Calculated properties

VInSbF6 [P3] / r2SCAN meta-GGA (remark: doubtful: it includes the strain energy of another functional's geometry) / ΔEf: -2.44 eV atom⁻¹
Mg-Pt-Zn compound Mg3Pt4Zn [I4/mmm] / r2SCAN meta-GGA / unit cell dimension a: 4.139 Å / cell parameter along the c axis: 14.09 Å / volumetric mass density: 12.64 g cm⁻³ / mean nearest-neighbour (NN) spacing: 2.705 Å
strontium thallium gallium phosphide SrTlGaP2 [C2/m] / HSE06 hybrid DFT / ΔEf: -0.59 eV atom⁻¹
GaAl3P3Sb [Pmm2] / AM05 / ΔEf: -0.34 eV atom⁻¹
zinc orthosilicate-II, at a pressure of 3 GPa / r²SCAN+D3(BJ)-ATM (remark: without LO-TO splitting) / top zone-centre optical mode: 949 cm^-1
Mg-Al compound MgAl5 [P-62m], at the lattice parameters of MgGa5 / DFT (PBEsol) (remark: doubtful) / resistivity ρ at 300 K: 6.2 μΩ-cm
monoclinic CaGe2O5, uniaxially strained by -3% along [010] / r²SCAN+D3(BJ) / atomic volume: 11.1 Å3/atom; vs expt.: unstrained CaGe2O5 (P1): volume 11.28 Å³/atom (diffraction)
Ti2W2CN [Imm2] / DFT-LDA / atomic volume: 11.9 Å3/atom